Rb5Cl3Br2 (Immm), -0.5% biaxial strain in the (001) plane by HSE06@PBE -> theoretical lowest direct band-gap energy E_dir 5.696 eV
Ga2 In1 N4 Y1 (No. 8) by DFT (PBE) -> theoretical lowest direct band-gap energy E_dir 0.803 eV
Pb1 S2 Sn1 (No. 99) by vdW-DF-cx -> theoretical lowest direct band-gap energy E_dir 0.600 eV
tetragonal ZrO2 by GW (G₀W₀@PBE) -> theoretical lowest direct band-gap energy E_dir 5.687 eV; vs experiment: ZrO2 (tetragonal, P42/nmc): smallest direct gap = 5.87 eV (film, nanostructure, 5 nm layers in Al2O3 nanolaminate, Al2O3 absorption subtracted, optical transmission and reflection)
YAlO3 (R-3), +1% biaxial strain in the (0001) plane by HSE06@PBE -> theoretical lowest direct band-gap energy E_dir 6.628 eV
KLaZr2Se6 (P4/mmm), at 4.5 GPa by HSE06 hybrid DFT (remark: doubtful: the step to a band edge, which was taken from another method's bands, may not hold here) -> theoretical lowest direct band-gap energy E_dir 0.737 eV
Zr3SiO8 (Amm2) by DFT (PBEsol) -> theoretical lowest direct band-gap energy E_dir 3.515 eV
Al1 Ga1 O3 (No. 8) by HSE06@PBE -> theoretical lowest direct band-gap energy E_dir 5.163 eV; vs experiment: Al1 Ga1 O3 (alloy, R-3c): band gap = 6.45 eV (film, XPS energy-loss onset)
I3 Sb1, sheet by DFT (PBE) -> theoretical lowest direct band-gap energy E_dir 2.361 eV
Al1 Cu1 F4 (No. 65), pressurized to 2 GPa by GW (G₀W₀@LDA) -> theoretical lowest direct band-gap energy E_dir 3.460 eV
Al2PAs (R3m), -3.6% biaxial strain in the (11-20) plane, other dimensions held by GW (G₀W₀@PBE) -> theoretical lowest direct band-gap energy E_dir 2.725 eV
B1 In1 N4 Y2 (No. 8) by revPBE -> theoretical lowest direct band-gap energy E_dir 0.347 eV